LiCl (space group P63/mmc)
functional: HISS
calculated E_g: 7.6 eV
measured: LiCl (Fm-3m): band gap = 9.5 eV (approximate, exciton absorption not clearly separated, optical absorption)

Sn4CGe3 (space group P-4m2, no. 115)
functional: HSE06
calculated E_g: 0.0 eV

wolframite-type scandium niobate, +2% uniaxial deformation along [001]
functional: HISS
calculated E_g: 6.0 eV
measured: ScNbO4 (P2/c): optical gap = 4.8 eV (from a fit with excitons, not a Tauc plot, at room temperature, by diffuse reflectance, on a powder)

MgZn3F8 (space group Immm)
functional: DD-RSH-CAM
calculated E_g: 11.3 eV

AgSe (space group C2/m, no. 12)
functional: HISS
remark: doubtful: it relaxed to a cell whose proportions differ from the given one's by over 8%
calculated E_g: 0.0 eV

Ta2Fe3Ni (space group R-3m, no. 166)
functional: PBEsol
calculated E_g: 0.0 eV

Hf2Zr2VMoNi2 (space group I4mm)
functional: LDA
calculated E_g: 0.0 eV

Hf3Ti6CN2 (space group C2/m, no. 12)
functional: HSE06
calculated E_g: 0.0 eV

rhombohedral boron nitride, +2% (0001) biaxial strain, out-of-plane dimension fixed
functional: TASK
calculated E_g: 5.5 eV
measured: unstrained BN (3-layer polytype, R3m): optical gap = 5.95 eV (8 K, micro-photoluminescence)

Hf3ZrO8 (space group I-42m)
functional: HSE06
calculated E_g: 6.1 eV

CsLuO2 (space group R-3m, no. 166), using the CsLaO2 cell parameters
functional: HSE06
calculated E_g: 3.7 eV

Ta2Fe2MoNi (space group C2/m)
functional: LDA
calculated E_g: 0.0 eV

WRuCo2 (space group I-4m2)
functional: HSE06
calculated E_g: 0.0 eV

La3CuSnSe7 (space group P6_3, no. 173), biaxially strained by -1.2% in the (0001) plane
functional: HSE06
calculated E_g: 2.1 eV

Co4Ti3Al (space group Im-3m, no. 229)
functional: vdW-DF-cx
calculated E_g: 0.0 eV

YRu (space group P6_3/mmc, no. 194)
functional: HSE06
calculated E_g: 0.0 eV